compound, space group, system, functional, result, experiment
Ga₄AlP₄As, R3m, -, DFT-PBEsol, lattice parameter a 3.881 Å; c-axis lattice parameter 47.52 Å; mass density 4.057 g cm⁻³; average nearest-neighbor distance 2.365 Å; shortest nearest-neighbor distance 2.355 Å, -
Sn, P6₃/mmc, -, DFT-PBEsol, lattice parameter a 4.618 Å; c-axis lattice parameter 15.12 Å, -
HfZr, -, "slab cut parallel to the (112̄0) plane, approximately 10 Å thick", DFT-PBE, lattice parameter a 5.127 Å; lattice constant b 5.572 Å; average nearest-neighbor distance 3.044 Å; thickness excluding van der Waals radii 7.795 Å, -
zinc-blende CdTe, F-43m, -, DFT (LDA), lattice parameter a 6.424 Å; mass density 6.015 g cm⁻³; average nearest-neighbor distance 2.781 Å; shortest nearest-neighbor distance 2.781 Å, "a = 6.481 Å (zincblende, 298 K), density 5.84 g/cm³"
Pt₂SSe₂Te, P3m1, "phosphorus replacing sulfur (PS), sublattice concentration 1/4", PBE+D3(BJ), lattice parameter a 3.800 Å; c-axis lattice parameter 9.587 Å; average nearest-neighbor distance at the 3-coordinate dopant site 2.465 Å; relative change in volume per atom -0.456 %, -
HgZn₅S₅Te, P3m1, "lithium replacing zinc (LiZn) (site 5 of 5), sublattice concentration 1/15", DFT-PBE, lattice parameter a 3.934 Å; c-axis lattice parameter 20.08 Å; average nearest-neighbor distance at the 4-coordinate dopant site 2.427 Å; relative change in volume per atom -0.519 %, -
fcc Co, -, "copper on a lattice site (CuCo), sublattice concentration 1/27", DFT-PBE, lattice parameter a 3.520 Å; average nearest-neighbor distance at the 12-coordinate dopant site 2.514 Å; relative change in volume per atom 0.139 %, -
Zn₅SSe₂Te₂, R3m, -, DFT-PBE, lattice parameter a 4.149 Å; c-axis lattice parameter 50.75 Å; mass density 5.084 g cm⁻³; average nearest-neighbor distance 2.483 Å; shortest nearest-neighbor distance 2.362 Å, -
MgAl₃, Cmmm, -, DFT-PBEsol, lattice parameter a 5.815 Å; lattice constant b 8.164 Å; c-axis lattice parameter 2.953 Å, -
C15 YAl₂, -, -, DFT-r2SCAN, lattice parameter a 7.854 Å, a = 7.863 Å (powder XRD)
Ag₃Cu₃Sn₂, Pmm2, "palladium replacing silver (PdAg) (site 2 of 2), (100) biaxial strain ε∥ = -0.75% (ordered-cell indexing), 1 of 12 sublattice sites", DFT (LDA), lattice parameter a 4.466 Å; lattice constant b 5.672 Å; c-axis lattice parameter 4.853 Å; average nearest-neighbor distance at the 12-coordinate dopant site 2.765 Å; relative change in volume per atom -0.378 %, -
MnNiGe, P63/mmc, "Al substituting for Ge, under -2% of biaxial strain in the (0001) plane (on the ordered crystal's own axes), 25% Al", DFT-PBE, lattice parameter a 4.003 Å; c-axis lattice parameter 5.319 Å; average nearest-neighbor distance at the 3-coordinate dopant site 2.311 Å; relative change in volume per atom -0.004 %, -
Ti₄GeSi₇, C2, -, DFT-PBE, lattice parameter a 8.597 Å; lattice constant b 8.323 Å; c-axis lattice parameter 4.834 Å; interaxial angle β in the conventional cell 90.03 deg, -
HfSn₃O₈, Pmmm, -, DFT-PBE, lattice parameter a 3.232 Å; lattice constant b 6.840 Å; c-axis lattice parameter 6.867 Å, -
In₂Ga₄AsSb₅, Pm, "silicon replacing indium (SiIn) (next to 4 Sb), sublattice concentration 1/4", DFT-PBEsol, lattice parameter a 7.523 Å; lattice constant b 4.364 Å; c-axis lattice parameter 10.65 Å; average nearest-neighbor distance at the 4-coordinate dopant site 2.608 Å; relative change in volume per atom -1.255 %, -
NbWAl₁₀, P312, "zirconium replacing niobium (ZrNb), sublattice concentration 1/4", DFT-PBE, lattice parameter a 4.968 Å; c-axis lattice parameter 9.013 Å; average nearest-neighbor distance at the 12-coordinate dopant site 2.891 Å; relative change in volume per atom 1.029 %, -
Ga₂AlP₂As, P3m1, -, DFT-PBE, lattice parameter a 3.949 Å; c-axis lattice parameter 9.668 Å; mass density 3.857 g cm⁻³; average nearest-neighbor distance 2.400 Å; shortest nearest-neighbor distance 2.385 Å, -
GaBP₂, R3m, "cadmium replacing gallium (CdGa), 25% Cd doping", DFT-PBEsol, lattice parameter a 3.480 Å; c-axis lattice parameter 18.16 Å; average nearest-neighbor distance at the 4-coordinate dopant site 2.378 Å; relative change in volume per atom 1.639 %, -
CdHg₄Te₅, Cm, "antimony replacing tellurium (SbTe) (site 4 of 5), sublattice concentration 1/15", DFT-PBEsol, lattice parameter a 7.983 Å; lattice constant b 4.609 Å; c-axis lattice parameter 18.92 Å; average nearest-neighbor distance at the 4-coordinate dopant site 2.722 Å; relative change in volume per atom -0.438 %, -
YSc4N5, C2/m, -, DFT-r2SCAN, lattice parameter a 10.77 Å; lattice constant b 3.246 Å; c-axis lattice parameter 7.967 Å, -
AlVC₂, P6₃mc, -, DFT-PBEsol, lattice parameter a 3.296 Å; c-axis lattice parameter 9.841 Å, -
Mg₄P₂Se, P4/mmm, "chlorine replacing selenium (ClSe), sublattice concentration 1/4", DFT (LDA), lattice parameter a 5.293 Å; c-axis lattice parameter 5.114 Å; average nearest-neighbor distance at the 6-coordinate dopant site 2.661 Å; relative change in volume per atom -0.573 %, -
GeSe₂, Fdd2, -, DFT-PBEsol, lattice parameter a 12.38 Å; lattice constant b 23.57 Å; c-axis lattice parameter 7.118 Å; mass density 4.422 g cm⁻³; average nearest-neighbor distance 2.371 Å; average distance d_avg from Se to the 2 nearest atoms 2.376 Å, GeSe2 (amorphous): density 4.22 g/cm³
Sr₂CuO₄, I4/mmm, -, DFT-PBE, lattice parameter a 3.902 Å; c-axis lattice parameter 12.33 Å, "a = 3.795, c = 12.507 Å (oxygen content 4-δ)"